formula & symmetry & method & remark & calculated band-gap energy [eV] & expt. \\
\hline
MgSnP2 & P-4m2 & HSE & - & 1.4 & - \\
Pd$_2$ZnSi & P2$_1$ & r²SCAN & - & 0.0 & - \\
Ta$_4$SbAs$_3$ & Pmm2 & r2SCAN+rVV10 & - & 0.0 & - \\
CaGdLuO$_4$ & Pnma & HSE & - & 5.0 & - \\
K2LiVO4 & C2/m & GW (G0W0@r2SCAN) & - & 7.0 & - \\
Be$_4$TeSe$_3$ & I-42m & HSE & - & 3.1 & - \\
Sc$_2$WN$_4$ & Fd-3m & HSE & - & 2.0 & - \\
Pb$_2$Al$_6$SnSi$_6$O$_{24}$ & P3 & HSE & - & 5.5 & - \\
PbFe$_5$(HSO$_4$)$_7$(SO$_4$)$_5$ & P1 & r2SCAN+U+rVV10 & - & 2.4 & - \\
AgGaTeSe & I2$_1$2$_1$2$_1$ & r2SCAN+rVV10 & - & 0.8 & - \\
CuGa15As15I & Cm & r2SCANh & - & 1.0 & - \\
NdOCl & P4/nmm & r2SCAN+rVV10 & 4f levels left out & 5.1 & NdOCl (P4/nmm): band gap 4.57 eV (nanostructure) \\
LiBiIn$_4$Al$_4$F$_{30}$ & P-1 & r2SCAN+rVV10 & - & 2.6 & - \\
Cs$_2$K$_2$MgIn$_2$As$_4$ & Pbcm & HSE & - & 1.6 & - \\
BeGeP$_2$ & I-42d & HSE & - & 1.6 & - \\
CrTaO$_4$ & I4$_1$md & HSE & - & 4.0 & CrTaO4 (alloy, P42/mnm): band gap 2.82 eV (UV-vis diffuse reflectance) \\
Ni$_3$CuH & Pm-3m & r²SCAN & - & 0.0 & - \\
Sr$_3$Ga$_2$As$_2$S$_2$ & R-3m & HSE & - & 0.9 & - \\
SrPbSiO$_5$ & C2/c & r²SCAN & - & 2.2 & - \\
Sc4InN5 & I4/m & HSE & - & 2.0 & - \\
SbO(AsO$_4$) & P2$_1$2$_1$2$_1$ & HSE & - & 4.1 & - \\
HfMn$_{26}$Co$_{27}$ & Pm-3m & r²SCAN & - & 0.0 & - \\
Mo$_3$HSF$_{23}$ & P4$_2$mc & HSE & - & 4.9 & - \\
α-P$_4$S$_4$ & - & r2SCAN+rVV10 & - & 2.2 & - \\
Mg$_2$Hf$_3$O$_8$ & P6$_3$mc & HSE & - & 6.2 & - \\
Ni12Ge3Te2 & I4mm & r2SCAN+rVV10 & - & 0.0 & - \\
Ba$_2$Be$_2$HfO$_6$ & R-3m & HSE & - & 6.3 & - \\
(N$_2$O)(SO$_2$F$_2$)$_2$ & P1 & r2SCAN+rVV10 & - & 5.6 & - \\
Ag$_{11}$V$_{12}$IF$_{72}$ & Pm & HSE & - & 1.3 & - \\
Cu$_2$MgHfO$_4$ & P2/m & HSE & - & 3.4 & - \\
Ba32Y15AgO48F16 & Cm & HSE & - & 2.5 & - \\
PtS & P4$_2$/m & HSE & - & 1.2 & PtS (P42/mmc): optical gap 0.8 eV (298 K) \\